Simulation summary

When 10H-SiC (space group P3m1) is calculated with HSE, the cell volume per atom is 10.3 Å3/atom. Measurements on it find a volume of 10.34 Å³/atom (diffraction).
When AcRhH6 (space group R-3m) (-1% biaxial strain in the (0001) plane) is calculated with PET-OMat-S+D3(BJ) (machine-learned potential), the cell volume per atom is 9.2 Å3/atom.
We ran r²SCAN on NbTiGe2 (space group P2/m) and found that its cell volume per atom is 16.4 Å3/atom.
We ran LAK on PbSi3CGe3 (space group Pmm2) and found that its cell volume per atom is 21.3 Å3/atom.
When tetragonal potassium azide (space group I4/mcm) (-1% strain applied along the [100] axis) is calculated with MS1, the cell volume per atom is 17.0 Å3/atom. Measurements on unstrained KN3 (I4/mcm) find a volume of 16.62 Å³/atom (diffraction).
When N₃SO₂F (fluorosulfuryl azide) (space group Cc) (at p = 0.5 GPa) is calculated with PET-OMAD-S+D3(BJ) (machine-learned potential), the cell volume per atom is 13.6 Å3/atom.
We ran BEEF-vdW on Li₂SnGeSe₃S (space group Cm) ((100) biaxial strain, ε = -0.8%) and found that its cell volume per atom is 24.7 Å3/atom.
We ran GGA-PBEsol on Pb₂ZnSn₃S₆ (space group C2/m) and found that its cell volume per atom is 23.3 Å3/atom.
When YInAl₂N₄ (space group I4̄) is calculated with r²SCAN, the cell volume per atom is 13.2 Å3/atom.
We ran GGA-PBEsol on MgScIrRh (space group F4̄3m) and found that its cell volume per atom is 15.4 Å3/atom.
We ran r²SCAN+rVV10 on Ca2Ge4As3P (space group Pm) and found that its cell volume per atom is 21.7 Å3/atom.
We ran PET-OMAD-S (machine-learned potential) on Tl4As3Bi (space group Amm2) and found that its cell volume per atom is 32.6 Å3/atom.
When RuPt₃ (space group I4/mmm) is calculated with LDA, the cell volume per atom is 14.4 Å3/atom.
We ran HSE on Ca₂HfZrSb₃P (space group Pm) and found that its cell volume per atom is 26.2 Å3/atom.
When FeB (iron monoboride) (space group P6̄m2) ((112̄0) biaxial strain, ε = +2.25%) is calculated with LDA, the cell volume per atom is 8.0 Å3/atom. When unstrained FeB (Pnma) is measured, the volume is 8.23 Å³/atom (300 K, diffraction).
When CaLa₂Cu (space group P4mm) is calculated with PET-MAD-S 1.6 (machine-learned potential), the cell volume per atom is 30.2 Å3/atom.